formula, space group, system, method, remark, result, experimental value
Li2 Mo1 O6 Te1, "P21/c, no. 14", -, RPBE, -, a 5.494 Å; lattice parameter b 13.732 Å; cell parameter along the c axis 8.663 Å; unit-cell angle β 123.95 deg, -
cerium tetraboride, "P4/mbm, no. 127", -, revPBE, -, spin moment at the Ce site 0.00 μB, -
B2 cobalt aluminide, "Pm-3m, no. 221", -, r2SCAN+rVV10, -, crystal cohesive energy 4.90 eV per atom, -
potassium hydroxide, "P21/c, no. 14", -, hybrid DFT (HSE06), -, a 5.748 Å; lattice parameter b 3.956 Å; cell parameter along the c axis 7.926 Å; unit-cell angle β 110.69 deg, "a = 5.947 Å (77 K, neutron powder diffraction, on the paper's own axes)"
A-type praseodymium(III) oxide, "P-3m1, no. 164", -, revPBE+D3, -, a 3.892 Å; cell parameter along the c axis 6.080 Å, "a = 3.859, c = 6.008 Å (trigonal)"
rutile MnF2, P42/mnm, -, RPBE, -, static dielectric constant κ 10.0, -
olivine-type beryllium aluminate, -, structure from r2SCAN relaxation, G0W0 from HSE06, -, computed lowest direct bandgap 10.34 eV, "band gap 9.0 eV (chrysoberyl, single crystal)"
dicalcium nitride, "R-3m, no. 166", -, PBE+D3, -, second-order elastic constant C33 61.5 GPa; second-order elastic constant C44 4.3 GPa; second-order elastic constant C66 38.3 GPa, -
Ag1 As1 Se2, "R-3m, no. 166", structure from r2SCAN relaxation, DD-RSH-CAM with spin-orbit coupling, -, computed lowest direct bandgap 1.07 eV, "Ag1 As1 Se2 (rocksalt (B1), Fm-3m): band gap 0.9 eV"
Fe3Al2Si3O12, Ia-3d, -, revPBE+D3, D3 may have made this false, a 11.536 Å, a = 11.526 Å (almandine)
rock-salt lanthanum phosphide, "Fm-3m, no. 225", -, LAK, -, heat of formation -1.78 eV per atom, formation enthalpy -72.2 kcal/mol (NaCl type)
gadolinium orthoferrite, "Pnma, no. 62", -, DFT (r2SCAN), -, second-order elastic constant C33 296 GPa; second-order elastic constant C44 90.2 GPa; second-order elastic constant C66 114 GPa, -
tetragonal thallium monoselenide, "I4/mcm, no. 140", r2SCAN+rVV10 optimized structure, "G0W0 from r2SCAN, plus r2SCAN's shift by spin-orbit coupling", -, computed lowest direct bandgap 1.20 eV, "smallest direct gap 0.99 eV (in the basal plane, polarised optical measurement)"
B4C, Cm, -, r2SCANh, -, volume per atom 7.2 Å^3/atom, -
B1 Na1 O8 Si3, "P-1, no. 2", -, DFT (LDA), -, heat of formation -2.97 eV per atom, -
cesium antimony bromide, "P-3m1, no. 164", -, vdW-DF3-opt2, -, volume per atom 36.4 Å^3/atom, volume 37.80 Å³/atom (diffraction)